Relaxed structures from a DFT study of Mn on Li's site in LiTaO3 (R3c)

They can include metastable forms and reference structures, such as a clean host or a free molecule. Learned potentials proposed many of the starting structures, and made any amorphous part.

A periodic cell (Li15MnO48Ta16, charge +4, atomic moments summing to 2 μB), relaxed in r2SCAN with forces of up to 0.16 eV/Å left:
80
Lattice="5.1374 -8.8982 0 -5.1374 -8.8982 0 -5.1374 -2.9661 -9.201" pbc="T T T"
Li -7.652 -16.282 -9.167
Li -2.624 -16.279 -9.182
Li -5.131 -11.924 -9.186
Mn 0.005 -11.862 -8.926
Ta -5.136 -14.826 -8.46
Ta -7.594 -10.339 -8.5
Ta -2.657 -10.312 -8.499
Ta -5.165 -6.039 -8.509
O -4.274 -19.575 -7.642
O -1.459 -11.715 -7.634
O -4.538 -4.297 -7.645
O -4.117 -16.149 -7.518
O -6.783 -15.043 -7.514
O -1.648 -15.042 -7.517
O -4.494 -13.283 -7.524
O -6.701 -11.704 -7.518
O -4.185 -10.583 -7.484
O -7.068 -8.877 -7.486
O -1.919 -8.844 -7.532
O -4.145 -7.222 -7.495
Li -5.143 -17.772 -6.934
Li -2.576 -13.363 -6.942
Li -7.683 -13.346 -6.933
Li -5.128 -8.891 -6.743
Ta -2.591 -16.319 -6.159
Ta -5.121 -11.885 -6.159
Ta -2.559 -7.39 -6.161
Ta -0.002 -11.866 -6.046
O -3.612 -17.647 -5.221
O -3.219 -14.794 -5.185
O -6.13 -13.187 -5.187
O -0.967 -13.229 -5.194
O -3.467 -12.101 -5.207
O -5.751 -10.335 -5.231
O -0.694 -10.346 -5.193
O -3.583 -8.708 -5.23
O -6.076 -7.64 -5.222
O -0.929 -7.616 -5.182
O -3.197 -5.846 -5.216
O -3.474 -3.124 -5.193
Li -5.142 -14.83 -4.62
Li -2.647 -10.368 -4.631
Li -7.659 -10.319 -4.617
Li -5.102 -6 -4.621
Ta -2.576 -13.414 -3.882
Ta -5.14 -8.898 -3.881
Ta -0.04 -8.869 -3.878
Ta -2.516 -4.424 -3.88
O -1.66 -18.008 -2.945
O -1.576 -14.695 -2.855
O -4.209 -13.563 -2.895
O 0.948 -13.542 -2.886
O -1.914 -11.849 -2.894
O -4.111 -10.23 -2.949
O 0.988 -10.203 -2.886
O -1.657 -9.085 -2.856
O -4.49 -7.35 -2.941
O 0.631 -7.364 -2.899
O -1.553 -5.757 -2.898
O -1.897 -2.913 -2.865
Li -2.591 -16.345 -2.377
Li -5.104 -11.862 -2.386
Li -2.576 -7.375 -2.4
Li 0.013 -11.861 -2.233
Ta -2.547 -10.488 -1.657
Ta 0.076 -14.77 -1.642
Ta 2.495 -10.346 -1.632
Ta 0.005 -5.934 -1.623
O -0.814 -16.354 -0.553
O -0.611 -13.327 -0.604
O -3.604 -11.709 -0.625
O 1.579 -11.66 -0.601
O -0.964 -10.599 -0.6
O -3.487 -8.917 -0.561
O 1.943 -8.805 -0.632
O -1.009 -7.285 -0.629
O -3.465 -6.171 -0.621
O 1.675 -6.128 -0.624
O -0.666 -4.378 -0.633
O -0.845 -1.443 -0.554

A periodic cell (Li15MnO48Ta16, charge +2, atomic moments summing to 3.9 μB), relaxed in r2SCAN with forces of up to 0.48 eV/Å left:
80
Lattice="5.1374 -8.8982 0 -5.1374 -8.8982 0 -5.1374 -2.9661 -9.201" pbc="T T T"
Li -7.671 -16.292 -9.169
Li -2.612 -16.306 -9.175
Li -5.112 -11.917 -9.18
Mn 0.01 -11.879 -8.995
Ta -5.139 -14.829 -8.471
Ta -7.597 -10.366 -8.526
Ta -2.647 -10.346 -8.458
Ta -5.165 -6.026 -8.522
O -4.283 -19.579 -7.67
O -4.548 -4.317 -7.643
O -4.127 -16.151 -7.52
O -6.789 -15.031 -7.522
O -1.65 -15.038 -7.528
O -4.501 -13.283 -7.528
O -6.711 -11.707 -7.504
O -1.598 -11.677 -7.477
O -4.24 -10.567 -7.5
O -7.077 -8.865 -7.509
O -1.929 -8.831 -7.531
O -4.143 -7.226 -7.505
Li -5.14 -17.788 -6.942
Li -2.596 -13.352 -6.899
Li -2.575 -4.444 -6.899
Li -5.145 -8.888 -6.777
Ta -2.58 -16.31 -6.168
Ta -5.134 -11.884 -6.156
Ta -2.555 -7.403 -6.163
Ta -0.026 -11.872 -6.074
O -3.585 -17.65 -5.231
O -3.212 -14.782 -5.209
O -6.14 -13.187 -5.193
O -0.971 -13.233 -5.194
O -3.482 -12.09 -5.212
O -5.768 -10.333 -5.222
O -0.656 -10.325 -5.211
O -3.573 -8.721 -5.23
O -6.063 -7.632 -5.231
O -0.915 -7.608 -5.204
O -3.206 -5.858 -5.228
O -3.488 -3.15 -5.214
Li -5.135 -14.817 -4.612
Li -7.677 -10.351 -4.588
Li -2.606 -10.373 -4.577
Li -5.109 -5.984 -4.564
Ta -2.563 -13.373 -3.871
Ta -5.139 -8.902 -3.881
Ta -0.005 -8.869 -3.883
Ta -2.555 -4.448 -3.864
O -1.653 -18.005 -2.936
O -1.577 -14.685 -2.874
O 0.93 -13.558 -2.898
O -4.215 -13.55 -2.907
O -1.907 -11.832 -2.929
O -4.113 -10.22 -2.94
O 1.002 -10.203 -2.901
O -1.633 -9.101 -2.918
O -4.495 -7.358 -2.94
O 0.656 -7.352 -2.91
O -1.562 -5.771 -2.904
O -1.914 -2.916 -2.891
Li -5.107 -11.848 -2.357
Li -2.584 -7.418 -2.33
Li 2.578 -7.439 -2.286
Li -0.002 -11.869 -2.248
Ta 0.036 -14.822 -1.598
Ta -2.544 -10.42 -1.615
Ta 2.519 -10.364 -1.614
Ta 0.023 -5.929 -1.615
O -0.912 -16.262 -0.579
O -0.622 -13.324 -0.606
O -3.588 -11.698 -0.631
O 1.588 -11.684 -0.604
O -0.913 -10.614 -0.631
O -3.197 -8.868 -0.641
O 1.935 -8.824 -0.622
O -0.969 -7.265 -0.613
O -3.473 -6.155 -0.627
O 1.665 -6.123 -0.619
O -0.666 -4.38 -0.642
O -0.887 -1.532 -0.591

A periodic cell (Li15MnO48Ta16, atomic moments summing to 3.9 μB), relaxed in r2SCAN with forces of up to 0.22 eV/Å left:
80
Lattice="5.1374 -8.8982 0 -5.1374 -8.8982 0 -5.1374 -2.9661 -9.201" pbc="T T T"
Li -7.692 -16.289 -9.173
Li -2.578 -16.314 -9.154
Mn -10.256 -11.879 -9.198
Li -5.134 -11.871 -9.178
Ta -5.141 -14.826 -8.471
Ta -7.643 -10.371 -8.503
Ta -2.621 -10.341 -8.483
Ta -5.132 -6.013 -8.505
O -4.203 -19.485 -7.528
O -4.137 -16.148 -7.517
O -6.79 -15.033 -7.518
O -1.655 -15.029 -7.512
O -4.486 -13.29 -7.52
O -6.7 -11.711 -7.505
O -1.563 -11.678 -7.542
O -4.234 -10.571 -7.511
O -7.06 -8.843 -7.493
O -1.912 -8.846 -7.513
O -4.125 -7.294 -7.513
O -4.54 -4.426 -7.503
Li -5.116 -17.793 -6.874
Li -2.559 -13.34 -6.875
Li -2.587 -4.456 -6.872
Li -5.148 -8.901 -6.836
Ta -2.549 -16.304 -6.199
Ta -5.142 -11.876 -6.172
Ta 0.019 -11.857 -6.193
Ta -2.564 -7.422 -6.176
O -3.564 -17.626 -5.208
O -3.227 -14.778 -5.216
O -6.135 -13.202 -5.214
O -0.999 -13.164 -5.19
O -3.491 -12.06 -5.222
O -5.775 -10.334 -5.213
O -0.66 -10.336 -5.204
O -3.562 -8.738 -5.208
O -6.049 -7.613 -5.207
O -0.913 -7.612 -5.219
O -3.214 -5.881 -5.227
O -3.472 -3.167 -5.228
Li -2.562 -19.269 -4.589
Li 0.005 -14.822 -4.592
Li -2.567 -10.386 -4.57
Li 0.009 -5.936 -4.571
Ta -2.561 -13.376 -3.92
Ta -5.141 -8.893 -3.877
Ta 0.001 -8.907 -3.921
Ta -2.561 -4.449 -3.893
O -1.641 -18.003 -2.907
O -1.565 -14.674 -2.916
O -4.227 -13.54 -2.914
O 0.917 -13.54 -2.929
O -1.943 -11.833 -2.899
O -4.138 -10.205 -2.903
O 1.004 -10.238 -2.926
O -1.643 -9.099 -2.922
O -4.489 -7.367 -2.905
O 0.634 -7.384 -2.894
O -1.579 -5.776 -2.915
O -1.923 -2.921 -2.927
Li -0.013 -11.866 -2.283
Li -2.561 -7.431 -2.267
Li 2.566 -7.421 -2.281
Li 0.006 -2.955 -2.277
Ta 0.015 -14.794 -1.604
Ta -2.519 -10.41 -1.628
Ta 2.521 -10.395 -1.606
Ta 0.022 -5.926 -1.633
O -1.009 -16.13 -0.631
O -0.642 -13.287 -0.62
O -3.578 -11.668 -0.588
O 1.562 -11.715 -0.617
O -0.898 -10.588 -0.618
O -3.171 -8.835 -0.633
O 1.943 -8.848 -0.617
O -0.976 -7.238 -0.59
O -3.497 -6.137 -0.613
O 1.66 -6.12 -0.613
O -0.665 -4.422 -0.602
O -0.941 -1.72 -0.638

A periodic cell (Li15MnO48Ta16, charge +6), relaxed in r2SCAN with forces of up to 0.15 eV/Å left:
80
Lattice="5.1374 -8.8982 0 -5.1374 -8.8982 0 -5.1374 -2.9661 -9.201" pbc="T T T"
Li -7.63 -16.29 -9.159
Li -2.629 -16.255 -9.166
Li -5.157 -11.94 -9.162
Mn 0.002 -11.872 -8.974
Ta -7.573 -10.305 -8.451
Ta -5.139 -6.087 -8.456
Ta -5.139 -14.826 -8.434
Ta -2.701 -10.306 -8.446
O -4.272 -19.623 -7.64
O -1.426 -11.689 -7.629
O -4.58 -4.289 -7.641
O -4.109 -16.15 -7.504
O -6.794 -15.05 -7.5
O -1.641 -15.032 -7.499
O -4.498 -13.274 -7.511
O -6.711 -11.705 -7.5
O -4.221 -10.561 -7.456
O -7.035 -8.86 -7.459
O -1.91 -8.855 -7.51
O -4.143 -7.273 -7.47
Li -5.145 -17.765 -6.932
Li -2.58 -13.37 -6.942
Li -7.678 -13.342 -6.928
Li -5.132 -8.892 -6.692
Ta -2.599 -16.316 -6.143
Ta -5.12 -11.891 -6.141
Ta -2.555 -7.388 -6.142
Ta -0.003 -11.865 -6.017
O -3.618 -17.649 -5.206
O -3.237 -14.799 -5.169
O -6.122 -13.199 -5.172
O -0.972 -13.236 -5.18
O -3.465 -12.104 -5.187
O -5.742 -10.343 -5.198
O -0.7 -10.34 -5.179
O -3.583 -8.699 -5.199
O -6.086 -7.646 -5.193
O -0.923 -7.599 -5.169
O -3.196 -5.845 -5.195
O -3.466 -3.125 -5.183
Li -2.65 -10.365 -4.67
Li -7.654 -10.319 -4.672
Li -5.107 -6.005 -4.665
Li -5.141 -14.827 -4.61
Ta -2.591 -13.445 -3.896
Ta -5.141 -8.895 -3.866
Ta -0.066 -8.835 -3.896
Ta -2.482 -4.421 -3.894
O -1.659 -18.003 -2.904
O -4.199 -13.572 -2.872
O 0.956 -13.5 -2.873
O -1.888 -11.878 -2.879
O -4.119 -10.227 -2.905
O 0.943 -10.22 -2.879
O -4.489 -7.355 -2.902
O 0.619 -7.371 -2.875
O -1.556 -5.746 -2.874
O -1.571 -14.708 -2.838
O -1.67 -9.085 -2.839
O -1.887 -2.903 -2.843
Li -2.608 -16.338 -2.39
Li -5.096 -11.881 -2.406
Li -2.568 -7.365 -2.404
Li 0.003 -11.86 -2.193
Ta 0.096 -14.703 -1.701
Ta -2.503 -10.535 -1.71
Ta 2.412 -10.362 -1.704
Ta 0.003 -5.934 -1.607
O -0.608 -13.331 -0.587
O 1.575 -11.652 -0.587
O -3.631 -11.643 -0.587
O -0.969 -10.603 -0.585
O 2.017 -8.819 -0.595
O -1.034 -7.282 -0.613
O -3.512 -6.223 -0.583
O 1.68 -6.152 -0.607
O -0.655 -4.36 -0.618
O -0.739 -16.47 -0.512
O -3.616 -8.928 -0.52
O -0.792 -1.318 -0.508

A periodic cell (Li15MnO48Ta16, charge +1, atomic moments summing to 4.7 μB), relaxed in r2SCAN with forces of up to 0.26 eV/Å left:
80
Lattice="5.1374 -8.8982 0 -5.1374 -8.8982 0 -5.1374 -2.9661 -9.201" pbc="T T T"
Li -2.59 -16.305 -9.169
Li -5.127 -11.887 -9.17
Li -2.547 -7.404 -9.165
Ta -5.138 -14.83 -8.465
Ta -7.64 -10.352 -8.476
Ta -2.628 -10.34 -8.476
Ta -5.145 -6.004 -8.479
O -4.519 -4.4 -7.554
O -4.198 -19.508 -7.549
O -4.128 -16.154 -7.514
O -6.787 -15.036 -7.514
O -1.651 -15.039 -7.512
O -4.488 -13.291 -7.52
O -6.696 -11.706 -7.51
O -1.555 -11.676 -7.543
O -4.229 -10.574 -7.505
O -7.039 -8.842 -7.507
O -1.919 -8.84 -7.52
O -4.135 -7.272 -7.503
Li -5.126 -17.8 -6.896
Li -2.567 -13.334 -6.889
Li -2.577 -4.451 -6.888
Li -5.134 -8.897 -6.799
Ta -2.57 -16.309 -6.167
Ta -5.139 -11.873 -6.167
Ta -2.56 -7.419 -6.167
Ta 0.002 -11.869 -6.149
O -3.568 -17.642 -5.221
O -3.219 -14.777 -5.213
O -6.134 -13.197 -5.208
O -1.004 -13.192 -5.225
O -3.486 -12.066 -5.217
O -5.773 -10.333 -5.215
O -0.641 -10.328 -5.23
O -3.569 -8.734 -5.212
O -6.062 -7.621 -5.209
O -0.913 -7.613 -5.208
O -3.212 -5.88 -5.224
O -3.484 -3.174 -5.225
Li -2.575 -10.376 -4.577
Li -5.129 -5.942 -4.58
Li 0.003 -5.929 -4.584
Li -2.557 -1.477 -4.58
Ta -2.575 -13.355 -3.887
Ta -5.138 -8.898 -3.874
Ta -0.002 -8.891 -3.889
Ta -2.561 -4.453 -3.887
O -1.642 -18.004 -2.905
O -1.565 -14.659 -2.919
O -4.219 -13.545 -2.916
O 0.922 -13.543 -2.922
O -1.913 -11.818 -2.927
O -4.131 -10.214 -2.904
O 0.997 -10.224 -2.921
O -1.637 -9.108 -2.924
O -4.494 -7.365 -2.91
O 0.655 -7.366 -2.919
O -1.57 -5.775 -2.913
O -1.928 -2.919 -2.929
Li 0 -11.86 -2.261
Li -2.573 -7.426 -2.282
Li 2.581 -7.414 -2.282
Li -0.006 -2.954 -2.295
Ta 0.02 -14.785 -1.603
Ta -2.534 -10.425 -1.603
Ta 2.521 -10.395 -1.604
Ta 0.001 -5.936 -1.602
O -1.017 -16.119 -0.635
O -0.642 -13.285 -0.619
O -3.572 -11.697 -0.609
O 1.559 -11.712 -0.616
O -0.908 -10.591 -0.615
O -3.169 -8.852 -0.641
O 1.939 -8.847 -0.615
O -0.985 -7.262 -0.618
O -3.493 -6.145 -0.609
O 1.644 -6.121 -0.616
O -0.652 -4.411 -0.619
O -0.943 -1.722 -0.634
Mn -5.131 -8.897 -0.017

A periodic cell (Li15MnO48Ta16, charge +3, atomic moments summing to 2.9 μB), relaxed in r2SCAN with forces of up to 0.12 eV/Å left:
80
Lattice="5.1374 -8.8982 0 -5.1374 -8.8982 0 -5.1374 -2.9661 -9.201" pbc="T T T"
Li -7.66 -16.27 -9.174
Li -2.629 -16.294 -9.182
Li -5.114 -11.922 -9.186
Mn 0.006 -11.867 -8.892
Ta -5.139 -14.828 -8.47
Ta -7.598 -10.361 -8.521
Ta -2.637 -10.302 -8.515
Ta -5.17 -6.036 -8.521
O -4.279 -19.571 -7.636
O -1.461 -11.719 -7.632
O -4.531 -4.304 -7.636
O -4.126 -16.148 -7.519
O -6.785 -15.039 -7.519
O -1.65 -15.045 -7.522
O -4.492 -13.289 -7.526
O -6.692 -11.703 -7.519
O -4.172 -10.592 -7.495
O -7.086 -8.883 -7.497
O -1.922 -8.837 -7.529
O -4.145 -7.219 -7.5
Li -5.14 -17.776 -6.937
Li -2.575 -13.361 -6.943
Li -7.685 -13.344 -6.934
Li -5.133 -8.896 -6.761
Ta -2.592 -16.316 -6.163
Ta -5.122 -11.889 -6.162
Ta -2.557 -7.393 -6.162
Ta 0.001 -11.866 -6.041
O -3.61 -17.647 -5.223
O -3.214 -14.791 -5.189
O -6.132 -13.182 -5.188
O -0.965 -13.228 -5.19
O -3.464 -12.097 -5.214
O -5.751 -10.335 -5.237
O -0.694 -10.345 -5.193
O -3.579 -8.713 -5.234
O -6.075 -7.637 -5.23
O -0.93 -7.616 -5.184
O -3.201 -5.844 -5.223
O -3.473 -3.121 -5.191
Li -5.138 -14.828 -4.626
Li -2.642 -10.371 -4.601
Li -7.658 -10.322 -4.599
Li -5.105 -5.997 -4.598
Ta -2.572 -13.388 -3.869
Ta -5.139 -8.897 -3.887
Ta -0.027 -8.878 -3.869
Ta -2.537 -4.434 -3.867
O -1.657 -18.012 -2.95
O -4.494 -7.349 -2.952
O -1.578 -14.686 -2.863
O -4.218 -13.559 -2.9
O 0.946 -13.553 -2.888
O -1.933 -11.835 -2.892
O -4.116 -10.221 -2.948
O 0.995 -10.202 -2.889
O -1.651 -9.085 -2.864
O 0.643 -7.362 -2.902
O -1.555 -5.769 -2.902
O -1.9 -2.918 -2.871
Li -2.573 -16.347 -2.37
Li -5.104 -11.849 -2.382
Li -2.591 -7.387 -2.386
Li 0.004 -11.864 -2.235
Ta 0.052 -14.812 -1.61
Ta -2.571 -10.441 -1.618
Ta 2.526 -10.35 -1.613
Ta 0.005 -5.934 -1.629
O -0.843 -16.308 -0.555
O -0.613 -13.326 -0.609
O -3.607 -11.715 -0.633
O 1.58 -11.664 -0.605
O -0.96 -10.594 -0.603
O -3.424 -8.907 -0.558
O 1.941 -8.807 -0.639
O -0.993 -7.289 -0.629
O -3.459 -6.164 -0.632
O 1.672 -6.116 -0.624
O -0.675 -4.391 -0.63
O -0.865 -1.482 -0.555

A periodic cell (Li15MnO48Ta16, charge +5, atomic moments summing to 1.1 μB), relaxed in r2SCAN with forces of up to 0.40 eV/Å left:
80
Lattice="5.1374 -8.8982 0 -5.1374 -8.8982 0 -5.1374 -2.9661 -9.201" pbc="T T T"
Li -7.647 -16.28 -9.164
Li -2.626 -16.278 -9.189
Li -5.14 -11.929 -9.188
Mn 0.001 -11.848 -8.937
Ta -5.136 -14.828 -8.456
Ta -7.579 -10.324 -8.474
Ta -2.669 -10.312 -8.481
Ta -5.166 -6.045 -8.493
O -4.274 -19.581 -7.637
O -1.465 -11.704 -7.622
O -4.55 -4.291 -7.64
O -4.11 -16.148 -7.518
O -6.783 -15.04 -7.511
O -1.647 -15.033 -7.508
O -4.497 -13.279 -7.524
O -6.71 -11.711 -7.51
O -4.199 -10.571 -7.477
O -7.047 -8.865 -7.479
O -1.92 -8.84 -7.527
O -4.139 -7.227 -7.495
Li -2.581 -13.358 -6.954
Li -5.146 -17.766 -6.947
Li -7.686 -13.347 -6.933
Li -5.123 -8.886 -6.734
Ta -2.59 -16.323 -6.16
Ta -5.119 -11.887 -6.161
Ta -2.558 -7.387 -6.162
Ta -0.003 -11.867 -6.042
O -3.61 -17.65 -5.22
O -3.232 -14.802 -5.182
O -6.124 -13.187 -5.179
O -0.968 -13.234 -5.189
O -3.466 -12.107 -5.204
O -5.75 -10.337 -5.227
O -0.695 -10.343 -5.19
O -3.584 -8.7 -5.227
O -6.078 -7.642 -5.216
O -0.924 -7.608 -5.182
O -3.19 -5.845 -5.207
O -3.476 -3.127 -5.184
Li -2.65 -10.367 -4.673
Li -5.146 -14.829 -4.62
Li -7.658 -10.324 -4.636
Li -5.097 -6.004 -4.643
Ta -2.584 -13.439 -3.903
Ta -5.139 -8.908 -3.885
Ta -0.043 -8.856 -3.901
Ta -2.499 -4.418 -3.884
O -4.103 -10.24 -2.961
O -1.658 -18.011 -2.931
O -1.574 -14.705 -2.856
O -4.197 -13.565 -2.886
O 0.956 -13.546 -2.871
O -1.89 -11.866 -2.896
O 0.971 -10.208 -2.887
O -1.662 -9.075 -2.86
O -4.486 -7.366 -2.927
O 0.627 -7.367 -2.892
O -1.546 -5.747 -2.89
O -1.894 -2.908 -2.852
Li -2.595 -16.345 -2.389
Li -5.099 -11.868 -2.413
Li -2.569 -7.363 -2.424
Li 0.023 -11.87 -2.226
Ta 0.069 -14.758 -1.663
Ta -2.509 -10.505 -1.722
Ta 2.454 -10.344 -1.657
Ta 0.01 -5.935 -1.617
O -0.61 -13.332 -0.6
O -3.618 -11.652 -0.62
O 1.573 -11.66 -0.601
O -0.967 -10.6 -0.603
O 1.951 -8.807 -0.621
O -1.016 -7.282 -0.62
O -3.479 -6.213 -0.613
O 1.678 -6.133 -0.62
O -0.653 -4.365 -0.628
O -0.796 -16.384 -0.547
O -3.538 -8.932 -0.547
O -0.841 -1.409 -0.529

A periodic cell (Li15MnO48Ta16, charge +6), relaxed in r2SCAN with forces of up to 0.11 eV/Å left:
80
Lattice="5.1374 -8.8982 0 -5.1374 -8.8982 0 -5.1374 -2.9661 -9.201" pbc="T T T"
Li -5.192 -11.84 -9.188
Li -2.571 -7.466 -9.175
Li -7.657 -7.379 -9.171
Ta -5.137 -14.835 -8.474
Ta -2.658 -10.416 -8.403
Ta -7.697 -10.284 -8.404
Ta -5.06 -5.985 -8.403
O -4.118 -16.141 -7.461
O -6.774 -15.053 -7.454
O -1.594 -15.017 -7.456
O -4.505 -13.31 -7.454
O -6.736 -11.674 -7.468
O -1.927 -8.907 -7.455
O -4.158 -19.433 -7.356
O -1.64 -11.693 -7.363
O -4.241 -10.588 -7.435
Li -5.132 -8.891 -7.356
O -7.045 -8.83 -7.44
O -4.115 -7.276 -7.45
O -4.46 -4.463 -7.377
Li -5.145 -17.776 -6.916
Li -2.576 -13.366 -6.935
Li -7.68 -13.342 -6.945
Ta -0.005 -11.87 -6.258
Ta -2.639 -16.273 -6.167
Ta -5.136 -11.955 -6.18
Ta -2.501 -7.37 -6.169
O -3.243 -14.761 -5.175
O -6.15 -13.228 -5.183
Li -7.812 -10.405 -5.181
Li -2.496 -10.447 -5.168
O -0.893 -7.61 -5.17
O -3.545 -17.583 -5.122
O -1.002 -13.122 -5.091
O -3.556 -12.068 -5.112
O -5.851 -10.383 -5.134
O -0.58 -10.37 -5.089
O -3.512 -8.772 -5.134
O -6.063 -7.557 -5.127
O -3.184 -5.942 -5.111
Li -5.113 -5.842 -5.129
O -3.559 -3.208 -5.076
Li -0.002 -5.931 -4.502
Ta -5.141 -8.917 -4.172
Ta -2.593 -13.43 -3.891
Ta -0.065 -8.836 -3.883
Ta -2.483 -4.418 -3.889
Li 0.009 -11.858 -3.433
O 0.948 -13.52 -2.858
O -1.903 -11.85 -2.872
O 0.963 -10.217 -2.864
O -1.591 -14.693 -2.788
O -4.196 -13.571 -2.84
O -1.653 -9.06 -2.778
O 0.624 -7.366 -2.849
O -1.554 -5.745 -2.843
O -1.879 -2.928 -2.787
O -1.429 -17.969 -2.629
O -4.265 -10.054 -2.639
O -4.586 -7.582 -2.616
Li -5.097 -11.926 -2.313
Li 2.502 -7.41 -2.338
Li -2.53 -7.34 -2.316
Ta 0.043 -14.629 -1.673
Ta -2.421 -10.521 -1.68
Ta 2.374 -10.444 -1.677
Ta -0.002 -5.932 -1.554
Mn -5.139 -8.888 -1.288
O -0.768 -16.471 -0.555
O -3.591 -11.627 -0.57
O -3.616 -8.913 -0.566
O 2.008 -8.871 -0.57
O -1.061 -7.238 -0.552
O -3.543 -6.205 -0.573
O -0.6 -4.353 -0.555
O -0.77 -1.321 -0.578
O -0.667 -13.374 -0.473
O 1.622 -11.692 -0.49
O -0.966 -10.553 -0.486
O 1.655 -6.196 -0.539

A periodic cell (Li15MnO48Ta16, charge +6), relaxed in HSE06 with forces of up to 0.13 eV/Å left:
80
Lattice="5.1374 -8.8982 0 -5.1374 -8.8982 0 -5.1374 -2.9661 -9.201" pbc="T T T"
Li -7.616 -16.306 -9.174
Li -2.623 -16.239 -9.18
Li -5.175 -11.947 -9.177
Mn 0.004 -11.869 -8.978
Ta -5.126 -6.1 -8.451
Ta -5.139 -14.827 -8.437
Ta -7.568 -10.288 -8.446
Ta -2.718 -10.31 -8.442
O -4.263 -19.629 -7.615
O -1.425 -11.679 -7.609
O -4.591 -4.289 -7.619
O -4.103 -16.134 -7.504
O -6.784 -15.066 -7.503
O -1.623 -15.045 -7.499
O -4.517 -13.274 -7.511
O -6.708 -11.679 -7.496
O -7.043 -8.856 -7.452
O -1.935 -8.863 -7.508
O -4.141 -7.267 -7.457
O -4.219 -10.568 -7.448
Li -5.159 -17.76 -6.961
Li -2.582 -13.386 -6.972
Li -7.665 -13.339 -6.957
Li -5.134 -8.897 -6.687
Ta -2.6 -16.322 -6.139
Ta -5.113 -11.89 -6.137
Ta -2.559 -7.385 -6.139
Ta -0.003 -11.867 -6.009
O -3.623 -17.633 -5.199
O -3.228 -14.804 -5.167
O -6.117 -13.188 -5.167
O -0.974 -13.229 -5.176
O -3.473 -12.116 -5.185
O -5.725 -10.346 -5.191
O -0.691 -10.339 -5.178
O -3.585 -8.683 -5.189
O -6.098 -7.658 -5.185
O -0.933 -7.601 -5.166
O -3.178 -5.845 -5.193
O -3.472 -3.131 -5.179
Li -2.656 -10.368 -4.698
Li -7.65 -10.315 -4.702
Li -5.102 -6.014 -4.695
Li -5.14 -14.83 -4.619
Ta -2.582 -13.467 -3.902
Ta -5.141 -8.898 -3.855
Ta -0.092 -8.831 -3.903
Ta -2.465 -4.402 -3.901
O -1.648 -18.017 -2.893
O -4.182 -13.588 -2.869
O 0.967 -13.485 -2.879
O -1.883 -11.893 -2.884
O -4.116 -10.21 -2.889
O 0.923 -10.217 -2.882
O -4.508 -7.357 -2.891
O 0.595 -7.377 -2.872
O -1.554 -5.722 -2.868
O -1.562 -14.7 -2.829
O -1.67 -9.098 -2.832
O -1.899 -2.896 -2.835
Li -2.616 -16.342 -2.424
Li -5.092 -11.891 -2.438
Li -2.568 -7.363 -2.437
Li 0.002 -11.864 -2.197
Ta 0.133 -14.679 -1.727
Ta -2.503 -10.578 -1.732
Ta 2.374 -10.342 -1.729
Ta 0.002 -5.935 -1.61
O -0.586 -13.339 -0.59
O -3.638 -11.632 -0.592
O 1.576 -11.629 -0.587
O -0.986 -10.614 -0.587
O 2.035 -8.816 -0.604
O -1.041 -7.265 -0.603
O -3.518 -6.236 -0.591
O 1.669 -6.168 -0.598
O -0.634 -4.36 -0.609
O -0.722 -16.497 -0.451
O -3.65 -8.924 -0.462
O -0.771 -1.283 -0.454

A periodic cell (Li15MnO48Ta16, charge +6), relaxed in HSE06 with forces of up to 0.14 eV/Å left:
80
Lattice="5.1374 -8.8982 0 -5.1374 -8.8982 0 -5.1374 -2.9661 -9.201" pbc="T T T"
Li -7.605 -16.299 -9.18
Li -2.632 -16.234 -9.184
Li -5.175 -11.96 -9.181
Mn 0.001 -11.866 -8.742
Ta -7.553 -10.298 -8.455
Ta -2.712 -10.289 -8.454
Ta -5.145 -6.109 -8.458
Ta -5.139 -14.829 -8.446
O -4.286 -19.589 -7.59
O -1.442 -11.719 -7.588
O -4.544 -4.288 -7.591
O -4.101 -16.131 -7.509
O -6.783 -15.072 -7.51
O -1.628 -15.021 -7.494
O -4.523 -13.274 -7.518
O -6.726 -11.694 -7.492
O -4.219 -10.582 -7.457
O -1.912 -8.87 -7.5
O -7.051 -8.845 -7.461
O -4.132 -7.266 -7.462
Li -5.144 -17.763 -6.967
Li -7.671 -13.353 -6.966
Li -2.59 -13.374 -6.978
Li -5.135 -8.901 -6.704
Ta -2.599 -16.32 -6.142
Ta -5.115 -11.891 -6.141
Ta -2.559 -7.388 -6.143
Ta -0.003 -11.868 -5.953
O -3.618 -17.63 -5.197
O -3.225 -14.796 -5.168
O -6.123 -13.188 -5.166
O -3.477 -12.114 -5.185
O -5.729 -10.344 -5.208
O -0.706 -10.344 -5.153
O -3.582 -8.688 -5.203
O -6.095 -7.653 -5.201
O -0.929 -7.607 -5.165
O -3.178 -5.85 -5.192
O -3.469 -3.115 -5.15
O -0.962 -13.24 -5.149
Li -2.665 -10.366 -4.72
Li -7.642 -10.307 -4.726
Li -5.1 -6.026 -4.719
Li -5.139 -14.832 -4.626
Ta -2.589 -13.449 -3.895
Ta -5.141 -8.899 -3.87
Ta -0.074 -8.836 -3.896
Ta -2.479 -4.417 -3.895
O -1.648 -18.015 -2.919
O -4.192 -13.58 -2.867
O 0.971 -13.498 -2.872
O -1.899 -11.889 -2.877
O -4.122 -10.209 -2.909
O 0.931 -10.205 -2.874
O -4.507 -7.359 -2.915
O 0.607 -7.374 -2.869
O -1.557 -5.734 -2.865
O -1.578 -14.704 -2.834
O -1.67 -9.081 -2.837
O -1.886 -2.907 -2.841
Li -2.615 -16.346 -2.452
Li -5.091 -11.891 -2.463
Li -2.572 -7.362 -2.466
Li -0.001 -11.865 -2.206
Ta 0.096 -14.705 -1.736
Ta -2.506 -10.532 -1.742
Ta 2.414 -10.363 -1.741
Ta 0.001 -5.935 -1.612
O -0.578 -13.34 -0.596
O -3.678 -11.574 -0.593
O 1.574 -11.619 -0.59
O -0.995 -10.62 -0.591
O 2.108 -8.811 -0.608
O -1.02 -7.267 -0.592
O -3.546 -6.296 -0.596
O 1.659 -6.148 -0.586
O -0.645 -4.38 -0.596
O -0.796 -16.339 -0.464
O -3.485 -8.936 -0.467
O -0.859 -1.421 -0.471
